First-principles data

1. PbSb2O6-type CaO6Sb2, +1.5% uniaxial strain parallel to [1-100]: GGA-PBEsol lowest optical phonon frequency at Γ (imaginary shown as negative) 136.7 cm-1, ⟨ε_∞⟩ 3.632, zero-frequency electronic refractive index (directional average) 1.906
2. Cd4S2SeTe [Pmm2, #25], Pm ordering, 62% unlike pairs: r²SCAN E_rel (reference: Pm ordering, 46% unlike pairs) 4.943 meV per atom
3. AuLiTe [Cmcm, #63]: GGA-PBEsol ρ_calc 8.053 g cm⁻³, mean NN distance 2.820 Å, b lattice parameter 7.871 Å, Li-site bond length averaged over the 6 nearest neighbours 3.208 Å
4. CrMoO5S [Pm, #6]: r2SCAN+rVV10 (remark: without LO-TO splitting) top zone-centre optical mode 1040 cm-1
5. AlO4Ta [Cmc21, #36]: GGA-PBE atomic volume 12.3 Å^3/atom; vs observed: AlO4Ta (C2/m): volume = 11.73 Å³/atom (diffraction)
6. fcc H2V: WC density of states N(E) averaged over approximately E_F ± 0.2 eV 0.478 states/eV per atom, Fermi-surface average of v_F 3.421 10⁵ m/s
7. HfO6Zr2 [C2, #5]: GGA-PBE (remark: doubtful) effective mass of electrons 0.63 mₑ
8. fcc Ti: GGA-PBEsol density of states N(E) averaged over approximately E_F ± 0.4 eV 1.613 states/eV per atom
9. Ga3O6Sc [Cm, #8], +2% equibiaxial strain in (001): GGA-PBEsol (remark: doubtful) hole effective mass (harmonic mean over directions) 1.036 mₑ
10. GaN4Sc3 [Pmmm, #47]: r2SCAN+rVV10 Debye temperature Θ_D from the average sound velocity 813.8 K
11. PbCl2, sheet, +4.5% biaxial strain in its plane: GGA-PBEsol mean NN distance 2.924 Å, out-of-plane distance between the outermost atoms 2.721 Å, minimum distance from Pb to its nearest neighbors 2.924 Å, d_max from Pb to its first coordination shell 2.924 Å
12. Ge7Si9 [Pm, #6], (010) plane strained biaxially by +2.4%, remaining dimensions unchanged: GGA-PBEsol hole effective mass (harmonic mean over directions) 0.135 mₑ, average of the two in-plane principal stresses (tension taken as positive) 4.513 GPa
13. GeSiO4 [Cmmm], -0.8% biaxial strain in the (001) plane: GGA-PBE a 6.077 Å, b lattice parameter 6.152 Å, lattice constant c 2.814 Å, ρ_calc 5.200 g cm⁻³, mean NN distance 1.817 Å, minimum distance from Ge to its nearest neighbors 1.873 Å
14. GaN [P63/mmc]: LDA atomic volume 15.3 Å^3/atom; vs observed: GaN (P63mc): volume = 11.52 Å³/atom (diffraction)
15. CrHgO2 [Pnma, #62]: PBE+U atomic volume 14.4 Å^3/atom
16. FePd [R-3m]: GGA-PBE magnetic moment per atom 1.64 μB per atom; vs observed: FePd (disordered fcc, Fm-3m): saturation moment per atom = 1.5 μB (298 K, atomically disordered)
17. delafossite AgRhO2 [R-3m]: GGA-PBEsol a 3.057 Å, lattice constant c 18.62 Å, ρ_calc 8.027 g cm⁻³, mean NN distance 2.048 Å; vs observed: a = 3.069, c = 18.591 Å (powder X-ray diffraction)
18. Bi2SbTe3 [P-3m1, #164]: WC density of states N(E) averaged over approximately E_F ± 0.2 eV 0.625 states/eV per atom
19. SnGeTe2 [Cm], +3.6% shear strain between [001] and [010]: PW91 calculated bandgap energy 0.24 eV
20. C2Ge2Si3Sn [P3m1, #156]: PBEsol+D3 calculated bandgap energy 0.00 eV
21. Fe3CoPd2 [P3m1]: PET-OMat-S (machine-learned potential) ΔE_f 0.07 eV/atom
22. CdNi3O4 [C2/m, #12]: GGA-PBEsol a 8.563 Å, b lattice parameter 6.082 Å, lattice constant c 3.025 Å, ρ_calc 7.431 g cm⁻³, mean NN distance 2.078 Å, interaxial angle β in the conventional cell 90.23 °
23. Mo7CrN8 [Cm], -1% biaxial strain in the (001) plane: GGA-PBE a 9.818 Å, b lattice parameter 5.659 Å, lattice constant c 5.634 Å, ρ_calc 8.868 g cm⁻³, mean NN distance 2.116 Å, minimum distance from Cr to its nearest neighbors 2.048 Å
24. NbTaCSi [R3m]: GGA-PBEsol density of states N(E) averaged over approximately E_F ± 0.2 eV 0.646 states/eV per atom, Fermi-surface average of v_F 5.210 10⁵ m/s